Calculated properties

## SrCaTe2 [P4/mmm], (110) surface, 12.9 Å film
HSE06@PBE results
CBM depth below vacuum: 2.36 eV

## trigonal CdMg3S3Te [No. 156], neutral cadmium on the magnesium site (next to 1 S and 3 Te), 32-atom simulation cell
HSE06@PBE results
calculated largest energy gap near the Fermi level: 1.577 eV
calculated energy separation between the highest filled and lowest empty states: 1.577 eV

## MgHg2, (001) film, about 14 Å thick (on the ordered crystal's own axes), with Cd for the outermost Hg
PBEsol results
mean nearest-neighbour distance: 2.955 Å
thickness between the outermost atoms: 11.74 Å
distance from a substituted site to the nearest host atom in the film: 2.995 Å

## MgCdF4 [P4/mmm]
PBEsol results
unit-cell parameter a: 3.642 Å
cell length c: 5.257 Å
ρ: 5.066 g/cm³
mean nearest-neighbour distance: 2.209 Å
mean Cd–neighbor distance (8 nearest neighbors): 2.304 Å

## zinc-blende GaP [F-43m], (110) surface, 5.8 Å film
revPBE results
CBM depth below vacuum: 4.84 eV
lab value: electron affinity = 3.45 eV (single crystal, (110) face, cleaved surface, approximate preliminary value, photoemission)

## β-tin nitride, (0001)-oriented surface, film 6.9 angstroms in thickness
HSE06@PBE results
calculated smallest direct gap: 0.819 eV
lab value: bulk Sn3N4 (γ, spinel, Fd-3m): band gap = 1.55 eV

## GeBiSbSe4 [R3m], sheet, 1 layer
rev-vdW-DF2 results
remark: doubtful: the gap is so narrow that the bands may be crossed or inverted
calculated smallest direct gap: 0.413 eV

## monoclinic Al2GaLi3O6 [No. 12], (010)-oriented surface, film 8.5 angstroms in thickness
HSE06@PBE results
CBM depth below vacuum: 2.22 eV

## tetragonal SnWO4 (tin tungstate) [No. 109], neutral tin vacancy, 24-site supercell, all Δμ = 0 relative to the elemental phases
PBEsol results
formation enthalpy: 0.37 eV

## rhombohedral Be3CdS2Te2 [No. 160], neutral cadmium vacancy, 32-atom simulation cell
PBE results
average displacement of first-nearest-neighbor atoms away from the defect site: -0.162 Å
maximum host-atom displacement: 0.221 Å

## vacancy-ordered double perovskite cesium hexabromoplatinate [No. 225], (110)-oriented surface, film 15.6 angstroms in thickness
PBE results
calculated smallest direct gap: 1.399 eV
lab value: bulk Cs2PtBr6 (Fm-3m): optical gap = 1.88 eV (powder)

## Ga4PAs3 [Cm], (010) surface, 6.0 Å film
PBE results
CBM depth below vacuum: 4.72 eV

## In2SeTe, 2D sheet
r2SCAN results
calculated band gap: 1.77 eV

## tetragonal Ba2HgO4Zn [No. 123], neutral oxygen vacancy (6-fold site), 32-atom supercell, +2% in-plane biaxial strain, (001)-oriented in the ordered crystal's frame, pure-element reservoirs
MACE-MPA-0 (machine-learned potential) results
formation enthalpy: 2.53 eV

## rhombohedral Ge7Si [No. 146]
PBE results
E_form: 0.15 eV per atom

## w-boron nitride [No. 186], (11-20)-oriented surface, film 12.8 angstroms in thickness
PBEsol results
ionization energy: 6.75 eV

## 4H-silicon carbide, (10-10)-oriented surface, film thickness: 5.4 Å, termination: H
PBEsol results
ionization energy: 4.99 eV

## orthorhombic PtSi2Zr [No. 26], (010)-oriented surface, film 6.9 angstroms in thickness
PET-OMat-S (machine-learned potential) results
specific surface energy: 2.06 J/m²

## monoclinic ZrTiO4 (zirconium titanate) [No. 11], (010)-oriented surface, film 5.8 angstroms in thickness
CHGNet 0.3.0 (machine-learned potential) results
specific surface energy: 0.33 J/m²

## ZrTiNbN3 [Imm2]
r2SCAN results
mean density of states in a window of roughly ±0.4 eV centred on EF: 0.391 states/eV per atom

## SnSiGe2 [P3m1], (11-20) surface, 8.3 Å film, hydrogen-capped
rev-vdW-DF2 results
ionization energy: 4.85 eV

## Co2ZnGe [Fm-3m], (110) surface, 6.0 Å film
PBEsol results
WF: 4.93 eV

## tetragonal AsNbSi [No. 129], (100)-oriented surface, film 6.9 angstroms in thickness
MACE-MPA-0 (machine-learned potential) results
specific surface energy: 1.86 J/m²

## NbWTe4 [P-6m2]
PBE results
mean density of states in a window of roughly ±0.4 eV centred on EF: 0.462 states/eV per atom